According to DFT (PBEsol), FeBi2ScO6 (R3, #146) ((0001) biaxial strain, ε = +2.25%) (remark: not the ground state) has a largest spin moment on one atom of 3.691 μB, an energy relative to the unstrained cell of 11.38 meV/atom and a mean in-plane stress, positive in tension of 6.111 GPa. According to PBE+U, Ni2Rb6O5 (P42/mnm, #136) has a largest spin moment on one atom of 1.600 μB. At the DFT (r2SCAN) level, NiMn2F6 (P42/mnm, #136) shows a largest spin moment on one atom of 4.610 μB. According to DFT (r2SCAN), CrRuCa3O6 (C2/c, #15) has a largest spin moment on one atom of 3.380 μB. At the DFT (PBEsol) level, Ti2VHfO8 (Cmm2, #35) ((100) biaxial strain, ε = +0.5%) shows a largest spin moment on one atom of 0.891 μB, an energy relative to the unstrained cell of 0.643 meV/atom and a mean in-plane stress, positive in tension of 2.624 GPa. In the lab, CrPS4 (C2/m) shows an ordered moment of 2.8 μB (for Cr, 3 K, neutron powder diffraction). At the DFT (r2SCAN) level, CrPS4 (chromium thiophosphate) (C2/m, #12) shows a largest spin moment on one atom of 2.761 μB. At the PBE+U level, HfNiRbF7 (Cmcm, #63) shows a largest spin moment on one atom of 1.860 μB. As measured, CrNaSe2 (R-3m) has an ordered moment of 2.36 μB (for Cr, powder neutron diffraction). At the DFT-LDA level, CrNaSe2 (R-3m, #166) shows a largest spin moment on one atom of 2.879 μB.